* orthorhombic NiF<sub>2</sub> (Cmmm), copper on the nickel site, 1 out of 8: DFT (r2SCAN) cell parameter a 6.564 Å, b-axis length 6.517 Å, cell parameter along the c axis 3.087 Å, mean dopant–neighbour distance over the 6 closest atoms 2.026 Å, relative change in volume per atom -0.031 %
* monoclinic MgCdTe<sub>2</sub> (Cm), (010) surface plane, slab thickness = 6.9 Å: DFT (PBEsol) surface formation energy 0.34 J m-2
* tetragonal Pt<sub>5</sub>Cu (P4/mmm): DFT-LDA density of electronic states g(E) within roughly 0.2 eV on either side of the Fermi level 1.573 states/eV per atom
* C15 ZrCr<sub>2</sub>, neutral chromium monovacancy, 24-atom cell, Cr-rich growth conditions: DFT (PBEsol) formation energy E<sub>f</sub> 3.53 eV
* Ag4Ge2S4TeSe (Cm): WC electron effective mass m* 0.09 m0
* orthorhombic IrIn<sub>3</sub> (Pnma), (110) surface plane, slab thickness = 8.3 Å: DFT (PBEsol) computed electronic band gap 0.00 eV; vs experiment: bulk IrIn3 (P42/mnm): band gap = 0 eV (metallic, no gap)
* monoclinic ZrMoSe<sub>4</sub> (Cm), free-standing 2D crystal, N = 2 layers: optPBE-vdW (remark: doubtful) electron affinity 5.76 eV
* tetragonal SrMgPd<sub>5</sub>P<sub>2</sub> (P4/mmm), arsenic on the phosphorus site, 1 out of 8: optPBE-vdW substitution energy 0.44 eV